Formula, Symmetry, System, Method, Remark, Result, expt.
Cs3Sb2Br9 (cesium antimony bromide), P-3m1, -, r2SCAN+rVV10, -, cell volume per atom 36.7 Å^3/atom, volume = 37.80 Å³/atom (diffraction)
AsNiP, Cc, -, HSE06, -, theoretical direct band gap 1.51 eV, -
Cs2MnSe2, Ibam, -, r2SCAN, -, crystallographic density D_x 4.32 g cm⁻³; energy above the convex hull of competing phases -39 meV/atom; E_coh 3.24 eV per atom, -
AuRh2Zr6, I4/mcm, -, r2SCAN, -, cell volume per atom 20.2 Å^3/atom, -
AsCr4O16Sb3, Immm, -, r2SCAN+U, -, crystallographic density D_x 5.97 g cm⁻³; energy above the convex hull of competing phases 17 meV/atom, -
demicheleite-(I) (bismuth sulfide iodide), Pnma, -, r2SCAN, -, cell volume per atom 32.8 Å^3/atom, volume = 29.62 Å³/atom (diffraction)
C3Si2U4, P4/mmm, -, PBE, -, crystallographic density D_x 11.90 g cm⁻³; energy above the convex hull of competing phases 42 meV/atom; E_coh 6.61 eV per atom; N(E_F) 1.43 per eV per atom, -
BIr4Mg4P, C2, spin polarization neglected, r2SCAN, -, bulk modulus B 129 GPa, -
Li6O6ScY, R3, -, r2SCAN, -, cell volume per atom 10.2 Å^3/atom, -
CsF4Mo, Pmna, -, PBE, -, theoretical band gap E_g 1.54 eV, -
Al7Se10, R32, -, HSEsol, -, net spin moment 0.00 Bohr magnetons per atom, -
As3CrMn3Na2, C2/c, -, r2SCAN, -, largest atom-resolved magnetic moment 3.95 Bohr magnetons; spontaneous magnetization 0.00 T; energetic preference for ferromagnetism over the lowest-lying alternative ordering -412 meV per magnetic atom, -
F7LiV2, C2/c, -, r2SCAN+U, -, "volume expansion on Li insertion, relative to the empty host -1.4 %; V_avg for 100% Li extraction 4.48 V; average Li binding energy 4.48 eV per atom; energy above competing phases after complete Li removal 23 meV/atom; E_hull after complete Li extraction 23 meV/atom", -
CrAsO4, Cmmm, -, r2SCAN+U+rVV10, -, formation energy per atom -1.83 eV per atom, CrAsO4 (phase not stated): formation enthalpy = -1062.1 kJ/mol (298.15 K)
CaMnSi, P4/nmm, -, r2SCAN+rVV10, -, largest atom-resolved magnetic moment 3.73 Bohr magnetons; spontaneous magnetization 0.00 T; energetic preference for ferromagnetism over the lowest-lying alternative ordering -299 meV per magnetic atom, "ordered moment = 3.27 μB (powder, for Mn, neutron diffraction)"
Ge2MnNdNi, P4/nmm, -, r2SCAN, 4f moments left out, largest atom-resolved magnetic moment 3.71 Bohr magnetons; spontaneous magnetization 0.00 T; Fermi-level spin polarization magnitude 0.0 %; energetic preference for ferromagnetism over the lowest-lying alternative ordering -135 meV per magnetic atom, -